Simulation summary

hexagonal close-packed zinc(0001), 7.4 Å thick film
functional: MS2
WF: 4.41 eV
expt.: work function 4.4 eV (single crystal, (0001) face, photoemission)

trigonal PdNi2(10-10) [P-3m1], 11.4 Å thick film
functional: GGA-PBE
WF: 4.87 eV

Ta (tantalum), (111) thin film, roughly 13 Å in thickness, outermost Ta sites occupied by Au
functional: GGA-PBE
WF: 4.55 eV

hexagonal HfFe6Ge6(10-11) [P6/mmm], 3.8 Å thick film
functional: GGA-PBEsol
remark: not the ground state
WF: 4.60 eV

trigonal TaSiC2(11-20) [P3m1], 8.0 Å thick film
functional: GGA-PBE
WF: 4.07 eV

hexagonal Na3Sb [P63/mmc], (10-10) surface, 13.9 Å film
functional: GGA-PBE
WF: 3.19 eV

rhombohedral Bi [R-3m], (11-20) surface, 13.6 Å film
functional: GGA-PBEsol
WF: 4.04 eV
expt.: Bi (α-As type, R-3m): work function 4.3 eV

LiCrRu2 [Fm-3m], (110) surface, 4.1 Å film
functional: DFT-LDA
remark: doubtful
WF: 4.48 eV

D022 VNi3 [I4/mmm], (100) surface, 3.5 Å film
functional: GGA-PBEsol
WF: 4.93 eV

hexagonal MoN (molybdenum mononitride) [P63/mmc], (10-10) face, 9.9 Å thick film
functional: GGA-PBE
WF: 4.73 eV
expt.: MoN (phase not stated): work function 5.33 eV (capacitor top electrode material)

tetragonal Ti2RuAl(110) [P4/mmm], 8.8 Å thick film
functional: GGA-PBE
WF: 4.51 eV

tetragonal Ti2HfCN2(110) [I4/mmm], 6.6 Å thick film
functional: GGA-PBE
WF: 3.02 eV

NbWTe4, two-dimensional structure
functional: GGA-PBEsol
WF: 4.99 eV

orthorhombic V2Cl(001) [C222], 23.0 Å thick film
functional: DFT-LDA
WF: 4.88 eV

bcc Fe [Im-3m], (111) surface, 7.2 Å film
functional: GGA-PBEsol
WF: 4.08 eV
expt.: work function 4.81 eV ((111) face)

orthorhombic ScMnNi2P2(010) [Pmc21], 20.6 Å thick film
functional: GGA-PBEsol
WF: 3.16 eV

trigonal barium disilicide(11-20), 8.2 Å thick film
functional: GGA-PBE
WF: 3.10 eV

Cu2Sb-type diiron arsenide(100), 7.3 Å thick film
functional: r2SCAN+rVV10
WF: 4.66 eV

orthorhombic ordered WGe0.5Si1.5(010) [Cmmm], 4.0 Å thick film
functional: GGA-PBE
WF: 4.45 eV

tetragonal TiAu2(100) [I4/mmm], 8.5 Å thick film
functional: GGA-PBEsol
WF: 4.39 eV

tetragonal CuSnO2 [P4mm], two-dimensional structure, 2 layers thick
functional: PBE+D3(BJ)
remark: doubtful
WF: 4.91 eV

hexagonal FeBC(10-10) [P63mc], 4.7 Å thick film
functional: GGA-PBEsol
remark: doubtful: the cells may differ in a second way, such as a distortion that only some of them made, so their differences needn't come from the stated change
WF: 4.70 eV

TiSi2 (titanium disilicide), (001) thin film, slab thickness of about 9 Å
functional: GGA-PBE
WF: 3.69 eV

rock-salt scandium monosulfide(110), 9.1 Å thick film
functional: GGA-PBEsol
WF: 3.11 eV

monoclinic TiMoS4 [Cm], two-dimensional structure, 2 layers thick
functional: PBE+D3(BJ)
WF: 6.16 eV

CaF2-type platinum dialuminide(110), 8.3 Å thick film
functional: GGA-PBEsol
WF: 4.54 eV

orthorhombic Hf2ZrTi2N5(010) [Imm2], 4.4 Å thick film
functional: r2SCAN+rVV10
WF: 2.95 eV

monoclinic FeCo2Ni2(100) [C2/m], 14.2 Å thick film
functional: GGA-PBE
WF: 4.21 eV

monoclinic FeCo2Pd2(100) [C2/m], 10.9 Å thick film
functional: GGA-PBEsol
WF: 4.88 eV

hexagonal TaN (tantalum nitride) [P63/mmc], (10-10) face, 10.2 Å thick film
functional: r2SCAN+SOC
WF: 4.10 eV
expt.: TaN (phase not stated): work function 4.3 eV (film, approximate, gate metal)

GeSiC [C2/m], (010) surface, 3.4 Å film
functional: DFT-LDA
remark: doubtful
WF: 3.98 eV

TiIn [P-6m2], (11-20) surface, 9.3 Å film
functional: GGA-PBE
WF: 3.76 eV